{"compound": "Ca6ZrS8", "space_group": "Fm-3m", "method": "AM05", "formation energy per atom [eV atom⁻¹]": -1.98}
{"compound": "monoclinic ordered Cd0.25Hg0.25Zn0.5S", "space_group": "Cm, No. 8", "system": "+1.5% uniaxial strain parallel to [010]", "method": "hybrid DFT (HSE06)", "theoretical smallest direct gap [eV]": 2.062}
{"compound": "hexagonal RuTiSc", "space_group": "P-62m, No. 189", "method": "DFT (PBEsol)", "DOS within ~0.2 eV of EF [states/eV per atom]": 1.163, "VRH shear modulus G [GPa]": 31.21, "Hill-averaged Young's modulus [GPa]": 86.87, "single-crystal elastic constant C11 [GPa]": 171.3, "single-crystal elastic constant C12 [GPa]": 124.6, "single-crystal elastic constant C13 [GPa]": 113.0}
{"compound": "rhombohedral NiPtLaSi", "space_group": "R3m, No. 160", "method": "DFT (PBEsol)", "single-crystal elastic constant C13 [GPa]": 77.84, "single-crystal elastic constant C33 [GPa]": 164.7, "single-crystal elastic constant C44 [GPa]": 16.11, "orientationally averaged unscreened plasma frequency [eV]": 4.952, "Drude ħω_p (ab-plane component) [eV]": 5.616, "ωp ∥ c [eV]": 3.239}
{"compound": "hexagonal MoCdN2", "space_group": "P6_3mc, No. 186", "method": "DFT (PBEsol)", "compression modulus [GPa]": 202}
{"compound": "IrAg5", "space_group": "Cmmm", "method": "N12", "DOS within ~0.2 eV of EF [states/eV per atom]": 0.474}
{"compound": "orthorhombic InZr3B4", "space_group": "Pmmm, No. 47", "method": "DFT (r2SCAN)", "DOS within ~0.2 eV of EF [states/eV per atom]": 0.306}
{"compound": "Ca5NbO6", "space_group": "C2/m", "method": "DFT (PBEsol)", "frequency of the lowest Γ-point optical mode (negative values denote imaginary frequencies) [cm-1]": 179.1}
{"compound": "Sr2HgP2", "space_group": "I4/mmm", "method": "DFT (PBEsol)", "volume [Å³/atom]": 30.1}
{"compound": "rhombohedral ordered Cd0.2Zn0.8Se0.4Te0.6", "space_group": "R3m, No. 160", "method": "DFT (PBEsol)", "volume [Å³/atom]": 26.8}
{"compound": "cubic Rh6IrSc", "space_group": "Fm-3m, No. 225", "method": "DFT (r2SCAN)", "unit cell dimension a [Å]": 7.684, "density ρ [g/cm^3]": 12.51, "average distance from each atom to its closest neighbor [Å]": 2.717}
{"compound": "tetragonal Sc2Sr3O6", "space_group": "I4/mmm, No. 139", "method": "DFT (PBEsol)", "theoretical smallest direct gap [eV]": 2.595}
{"compound": "thortveitite-type In2Si2O7", "system": "+1% uniaxial strain parallel to [001]", "method": "hybrid DFT (HSE06)", "unit cell dimension a [Å]": 6.619, "unit-cell parameter b [Å]": 8.606, "c [Å]": 4.763, "density ρ [g/cm^3]": 4.998, "average distance from each atom to its closest neighbor [Å]": 1.715, "shortest center-to-vertex distance in the O coordination polyhedron [Å]": 1.611, "experiment": "In2Si2O7 (C2/m): a = 6.626, b = 8.604, c = 4.707 Å (single crystal, 300 K, single-crystal X-ray diffraction, on the paper's own axes); unstrained In2Si2O7 (C2/m): density = 5112 kg/m³"}
{"compound": "rhombohedral NbCsO3", "space_group": "R3m, No. 160", "system": "using the TlNbO3 cell parameters", "method": "hybrid DFT (HSE06)", "frequency of the lowest Γ-point optical mode (negative values denote imaginary frequencies) [cm-1]": 173.5}
{"compound": "monoclinic Tl3SbS3", "space_group": "Cm, No. 8", "method": "hybrid DFT (HSE06)", "formation energy per atom [eV atom⁻¹]": -0.02}
{"compound": "InGaSb2", "space_group": "Pmm2", "method": "hybrid DFT (HSE06)", "DOS within ~0.2 eV of EF [states/eV per atom]": 0.303, "avg. Fermi velocity vF [10⁵ m/s]": 13.92}
{"compound": "trigonal Al2Mo3V3C4", "space_group": "P-3m1, No. 164", "method": "r2SCAN+SOC", "volume [Å³/atom]": 11.7}
{"compound": "orthorhombic Al2PtIr", "space_group": "Pmmm, No. 47", "method": "DFT (r2SCAN)", "volume [Å³/atom]": 13.9}
{"compound": "monoclinic IrSiSe", "space_group": "P2_1/c, No. 14", "method": "DFT (r2SCAN)", "avg. NN distance at the Se site (4 neighbors) [Å]": 2.538}
{"compound": "tetragonal InK2H5", "space_group": "P4/mmm, No. 123", "method": "DFT (r2SCAN)", "remark": "without LO-TO splitting", "highest-frequency Γ mode without LO–TO splitting [cm-1]": 1436}
{"compound": "Au2BrI", "space_group": "P-421m", "system": "+0.5% uniaxial strain along [110]", "method": "PET-MAD-S 1.6+D3(BJ) (machine-learned potential)", "strain energy per atom [meV atom⁻¹]": 0.027, "uniaxial tensile stress (negative in compression) [GPa]": 0.066}
{"compound": "rhombohedral ordered Mg0.25Cd0.75Se0.75S0.25", "space_group": "R3m, No. 160", "method": "r2SCAN+D3(BJ)-ATM", "formation energy per atom [eV atom⁻¹]": -0.95}
{"compound": "rhombohedral Zn3Hg2Pb2Te7", "space_group": "R3m, No. 160", "method": "r2SCAN+rVV10", "formation energy per atom [eV atom⁻¹]": -0.29}
{"compound": "monoclinic VHf2CN2", "space_group": "Cm, No. 8", "method": "DFT (PBEsol)", "longitudinal acoustic velocity (polycrystalline average) [km/s]": 6.023, "speed of sound (shear waves, polycrystal) [km/s]": 3.273, "Debye temperature (elastic) [K]": 488.8}
{"compound": "rutile SnO2", "system": "-2.4% (100) biaxial strain", "method": "rigid-ion Morse (force field)", "volume [Å³/atom]": 11.7, "experiment": "unstrained SnO2 (P42/mnm): volume = 11.91 Å³/atom (diffraction)"}
{"compound": "tetragonal RuRb2O2Cl4", "space_group": "I4/mmm, No. 139", "method": "DFT (PBEsol)", "orientationally averaged electronic relative permittivity εr,∞": 3.061, "long-wavelength index of refraction (isotropic average)": 1.750}
{"compound": "tetragonal ordered Si0.125Ge0.875", "space_group": "P-4m2, No. 115", "system": "-3% uniaxial strain parallel to [110]", "method": "GFN1-xTB (tight binding)", "frequency of the lowest Γ-point optical mode (negative values denote imaginary frequencies) [cm-1]": 53.49}
{"compound": "WNb2C3", "space_group": "Cm", "method": "DFT (PBEsol)", "compression modulus [GPa]": 321}
{"compound": "TaRhNi2", "space_group": "P4/mmm", "method": "DFT (LDA)", "DOS within ~0.2 eV of EF [states/eV per atom]": 0.362, "avg. Fermi velocity vF [10⁵ m/s]": 2.506}
{"compound": "trigonal ordered Ga0.75Al0.25P0.25As0.75", "space_group": "P3m1, No. 156", "system": "+2% (0001) biaxial strain", "method": "PET-OMat-S+D3(BJ) (machine-learned potential)", "strain energy per atom [meV atom⁻¹]": 8.947, "average in-plane stress (σxx + σyy)/2 (tensile > 0) [GPa]": 3.119}
{"compound": "orthorhombic Pb4MgSe3S2", "space_group": "Immm, No. 71", "method": "DFT (PBEsol)", "remark": "doubtful: the gap is so narrow that the bands may be inverted", "orientationally averaged effective hole mass (harmonic average) [mₑ]": 0.166}
{"compound": "orthorhombic ordered K2Si0.5Ge0.5Sb2", "space_group": "I222, No. 23", "method": "DFT (PBEsol)", "frequency of the lowest Γ-point optical mode (negative values denote imaginary frequencies) [cm-1]": 44.13}